Computed values

GFN1-xTB (tight binding) run on ordered Ge₀.₈₇₅Sn₀.₁₂₅ (space group P3m1, #156), -3% biaxial strain parallel to (0001) finished: volume = 24 Å³ per atom
AM05 run on Ca₃AsSb (space group Pm3̄m, #221) finished: volume = 32 Å³ per atom
PET-OMat-S (machine-learned potential) run on Cd₃Al (space group P6̄m2, #187) finished: volume = 22 Å³ per atom
r²SCAN run on TaTiSi₂ (space group Cmmm, #65) finished: volume = 15 Å³ per atom
PBEsol run on AgBiSeTe (space group R3m, #160), -2.4% biaxial strain parallel to (112̄0) finished: volume = 31 Å³ per atom
PBE run on Sr₃AsBi (space group Pm3̄m, #221), external pressure of 4.5 GPa finished: volume = 36 Å³ per atom
PBE run on ZnTiO₃ (space group Pna2₁, #33), -1.5% biaxial strain parallel to (001) finished: volume = 10 Å³ per atom
PET-OMat-S (machine-learned potential) run on PtNiSi₂ (space group Pmc2₁, #26) finished: volume = 14 Å³ per atom
PET-OMAD-S (machine-learned potential) run on In₂GaPAs₂ (space group P3m1, #156) finished: volume = 25 Å³ per atom
PBEsol run on ordered ZnSe₀.₅Te₀.₅ (space group R3m, #160) finished: volume = 25 Å³ per atom
rev-vdW-DF2 run on TaSi₃C₄ (space group Pm, #6) finished: volume = 15 Å³ per atom
r²SCAN run on SiO₂ (space group Imma, #74), -0.8% biaxial strain parallel to (100) finished: volume = 18 Å³ per atom; vs expt.: unstrained SiO2 (P3221): volume 13.03 Å³/atom (diffraction)
PET-OMat-S+D3(BJ) (machine-learned potential) run on SnSSe (space group Cm, #8), +1.6% biaxial strain parallel to (001) finished: volume = 24 Å³ per atom
PW91 run on ZrW₂Mo (space group P2/m, #10) finished: volume = 17 Å³ per atom
PBE+D3(BJ) run on InSb, -2% [001] uniaxial strain finished: volume = 35 Å³ per atom; vs expt.: unstrained InSb (F-43m): volume 34.12 Å³/atom (diffraction)
PBE run on Fe3Mn2Si3 (space group Ibam) finished: volume = 12 Å³ per atom
PBE run on AlB₂N₃ (space group Cmc2₁, #36) finished: volume = 7 Å³ per atom
PET-MAD-S 1.6 (machine-learned potential) run on Ba₂SrPbO (space group P4/mmm, #123) finished: volume = 31 Å³ per atom
LDA run on Sn₂C₃Si₃ (space group R3m, #160) finished: volume = 15 Å³ per atom
PBE run on KNbO₃ (space group Pm3̄m, #221), +2% biaxial strain parallel to (001) finished: volume = 14 Å³ per atom; vs expt.: unstrained KNbO3 (P4mm): volume 12.98 Å³/atom (diffraction)
PBE run on Rb₂Sn₂O₅ (space group P4/mmm, #123), -1.2% [100] uniaxial strain finished: volume = 17 Å³ per atom
PBE run on L12 ScPd₃ (space group Pm3̄m, #221) finished: volume = 16 Å³ per atom; vs expt.: volume 15.63 Å³/atom (diffraction)
PBEsol run on ordered CuCl₀.₂₅I₀.₇₅ (space group Cm, #8), external pressure of 2 GPa finished: volume = 23 Å³ per atom
LDA run on PtTl4 (space group Im-3m), at 3 GPa finished: volume = 25 Å³ per atom